DFT results

SevenNet-0 (machine-learned potential) predicts that Ti5ZnGe2 (I4/mmm) has a volume of 15.8 Å^3/atom.

HSE06 hybrid DFT predicts that Cd2 In3 Mn1 S8 (R-3m) has a largest single-site spin moment (m_max) of 4.184 μB.

rev-vdW-DF2 gives B2 O9 S2 (C2) a computed min. direct gap of 6.886 eV.

r²SCAN+D3(BJ) predicts that ordered ScSe0.2S0.8 (Immm) has a heat of formation of -2.16 eV/atom.

PBE0@PBE predicts that ordered CdSe0.2Te0.8 (I-4) (shear strain of +4.5% between the [110] and [001] directions) has a computed min. direct gap of 1.821 eV. Measurements on unstrained CdSe0.2Te0.8 (alloy, F-43m) find a band gap of 1.43 eV (photoluminescence).

TASK predicts that nickel orthosilicate spinel (+3% (001) biaxial strain) has a largest single-site spin moment (m_max) of 1.738 μB. In experiments on Ni2SiO4 (Pnma), the ordered moment is 2.08 μB (for Ni, the larger of two sites' moments, at 2 K, by neutron diffraction, on a powder).

DFT-LDA predicts that Au2 O4 Zn1 (Fd-3m) (remark: doubtful: a missing or small moment may come from starting with too little spin, or none) has a mean density of states in a window of roughly ±0.4 eV centred on E_F of 1.067 states/eV per atom.

SevenNet-0 (machine-learned potential) gives Cd1 Cu2 Se4 Si1 (I-42m) (remark: without LO-TO splitting) a highest Γ-point phonon frequency of 378 cm^-1.

PET-OMat-S (machine-learned potential) predicts that scheelite-type BaWO4 (I41/a) (-2.25% biaxial strain in the (001) plane, other dimensions held) has an energy relative to the unstrained structure of 8.233 meV/atom and a mean in-plane normal stress in the tension-positive convention of -3.536 GPa.

LAK gives Fe1 Ge2 Sc2 Sn4 (I4/mmm) (remark: doubtful) a mean density of states in a window of roughly ±0.2 eV centred on E_F of 0.190 states/eV per atom.

rigid-ion Morse (force field) gives BaSrZr2O6 (Amm2) (+1% biaxial strain in the (100) plane) (remark: doubtful) a volume of 14.8 Å^3/atom.

GGA-PBEsol predicts that Ge2 Ni2 Ru1 W1 (P4mm) has a volume of 13.1 Å^3/atom.

r²SCAN+rVV10 predicts that Ir5 Pd1 (P4/mmm) (keeping the Pt5Pd lattice) has a computed bandgap of 0.00 eV.

r2SCAN meta-GGA gives Pt1 Sn2 Sr1 (Cmcm) a volume of 26.3 Å^3/atom.

rVV10 predicts that S3 V1 (P-1) (remark: doubtful: the gap is so narrow that the bands may be crossed or inverted) has a computed bandgap of 0.09 eV.

SCAN predicts that Cr1 Rh1 (Pmma) has a mean density of states in a window of roughly ±0.2 eV centred on E_F of 0.982 states/eV per atom and a mean carrier speed at the Fermi energy of 3.565 10⁵ m/s.

HSE06+D3(BJ) predicts that C4 Cl3 Co1 Ge1 O4 (R3) (under 2 GPa) (remark: doubtful) has a hole effective mass (harmonic mean over directions) of 6.367 mₑ.

DFT-LDA predicts that S1 Sb2 Te2 (P2/m) has a heat of formation of -0.20 eV/atom.

GGA-PBEsol predicts that Ni1 Pd1 Pt2 Zr4 (P1) (P1 ordering, 56% unlike pairs) has a mean density of states in a window of roughly ±0.4 eV centred on E_F of 0.809 states/eV per atom and an E − E(Pm ordering) of -2.561 meV/atom.

rMS-RPBEl gives C1 Pb6 Si3 (R3m) a mean density of states in a window of roughly ±0.2 eV centred on E_F of 0.226 states/eV per atom.

MS0 gives Bi1 O1 S2 Sc1 (P4/nmm) (remark: doubtful) a hole effective mass (harmonic mean over directions) of 1.533 mₑ.

r2SCAN meta-GGA predicts that Cd2 Hg1 La4 Si4 Zn1 (C2) (under 4.5 GPa) has a mean density of states in a window of roughly ±0.4 eV centred on E_F of 0.545 states/eV per atom.

r2SCAN meta-GGA gives Hf3RuRh2 (P4/mmm) (at 16 GPa) a ΔV/V_0 of -6.680 %.

r2SCAN meta-GGA predicts that N3 Nb1 Ta1 V1 (P3m1) (under 6 GPa) has a volume of 9.9 Å^3/atom.